DFT results

PBEsol predicts that GeO4Si in Cmmm, #65 (at the lattice parameters of TiSiO4) (remark: doubtful) has a lowest zone-center optical phonon frequency (negative if imaginary) of 195.7 cm^-1.
PBE gives GaHgInTe4 in I-4, #82 (+0.75% (001) biaxial strain) a lowest zone-center optical phonon frequency (negative if imaginary) of 38.28 cm^-1.
PET-OMat-S (machine-learned potential) predicts that Al6CoNi3 in P3m1, #156 has a lowest zone-center optical phonon frequency (negative if imaginary) of 109.0 cm^-1.
In experiments on unstrained B3BiO6 (C2), the refractive index is 1.9518 (at 589 nm, greatest principal value). In experiments on unstrained B3BiO6 (monoclinic, C2), the electronic permittivity is 2.9 (single crystal, along b, 300 K, polarized IR reflectivity). PBEsol gives alpha-B3BiO6 (-0.8% [001] uniaxial strain) a lowest zone-center optical phonon frequency (negative if imaginary) of 128.7 cm^-1, a relative permittivity εr (electronic contribution, averaged over directions) of 3.513 and a static refractive index n(0) averaged over directions of 1.874.
PBE+D3(BJ) gives β-GaS in P63/mmc (+3% biaxial strain in the (0001) plane, other dimensions held) a lowest zone-center optical phonon frequency (negative if imaginary) of 20.01 cm^-1.
PBE predicts that GaIn3P4 in P-4m2, #115 ((001) biaxial strain, ε∥ = +1.6%, ε⊥ = 0) has a lowest zone-center optical phonon frequency (negative if imaginary) of 62.36 cm^-1.
GFN1-xTB (tight binding) predicts that Ga4PAs2Sb in I-42m has a lowest zone-center optical phonon frequency (negative if imaginary) of 54.15 cm^-1.
PBE gives O3SnZn in P2/c, #13 (-1% (001) biaxial strain) a lowest zone-center optical phonon frequency (negative if imaginary) of 47.55 cm^-1.
rev-vdW-DF2 gives BN in Fmm2 (+4.5% biaxial strain in the (010) plane) a lowest zone-center optical phonon frequency (negative if imaginary) of 749.8 cm^-1.
PET-OMat-S+D3(BJ) (machine-learned potential) gives CrSbO4 in Cmcm (remark: not the ground state) a lowest zone-center optical phonon frequency (negative if imaginary) of 106.9 cm^-1.
PET-MAD-S 1.6 (machine-learned potential) gives Mo3P2Ru3 in Pm, #6 a lowest zone-center optical phonon frequency (negative if imaginary) of 93.49 cm^-1.
rigid-ion Morse (force field) predicts that cassiterite (O2Sn) (at 8 gigapascals) has a lowest zone-center optical phonon frequency (negative if imaginary) of 148.9 cm^-1.
PBEsol predicts that cubic double perovskite GaO6Sr2Ta (+3% (110) biaxial strain) has a lowest zone-center optical phonon frequency (negative if imaginary) of -112.6 cm^-1, a relative permittivity εr (electronic contribution, averaged over directions) of 4.580 and a static refractive index n(0) averaged over directions of 2.140.
PBE gives N5Nb3Ta2 in P-6m2, #187 (-2.25% (0001) biaxial strain) a lowest zone-center optical phonon frequency (negative if imaginary) of 93.69 cm^-1.
PET-OMAD-S (machine-learned potential) gives NbSb2Ta in Imm2, #44 a lowest zone-center optical phonon frequency (negative if imaginary) of 109.7 cm^-1.
PBEsol gives HfTiO4 in P-4m2 a lowest zone-center optical phonon frequency (negative if imaginary) of -140.6 cm^-1.
LDA predicts that rock-salt ScS in Fm-3m (+2% biaxial strain in the (001) plane) has a lowest zone-center optical phonon frequency (negative if imaginary) of 294.5 cm^-1.
PET-OMat-S (machine-learned potential) gives N2ScY in C2/m, #12 a lowest zone-center optical phonon frequency (negative if imaginary) of 107.4 cm^-1.
MACE-MPA-0 (machine-learned potential) gives GeHfSiZr in Pm, #6 a lowest zone-center optical phonon frequency (negative if imaginary) of 94.08 cm^-1.
PBEsol gives HfZrO4 in P-4m2 (+4.5% shear strain between [001] and [110]) a lowest zone-center optical phonon frequency (negative if imaginary) of 104.3 cm^-1.
PBEsol gives Br3ClCs4 in Im-3m, #229 a lowest zone-center optical phonon frequency (negative if imaginary) of 19.74 cm^-1, a relative permittivity εr (electronic contribution, averaged over directions) of 3.134, a static refractive index n(0) averaged over directions of 1.770 and a birefringence (ne − no) of 0.000.
PET-OMat-S (machine-learned potential) predicts that CoFe4Mn in Pm, #6 has a lowest zone-center optical phonon frequency (negative if imaginary) of 136.6 cm^-1.
MACE-MPA-0 (machine-learned potential) predicts that Fe5CoTe6 in P-3m1 has a lowest zone-center optical phonon frequency (negative if imaginary) of 48.97 cm^-1.
SevenNet-0 (machine-learned potential) predicts that CoNi2RuSi8 in R3m, #160 has a lowest zone-center optical phonon frequency (negative if imaginary) of 41.69 cm^-1.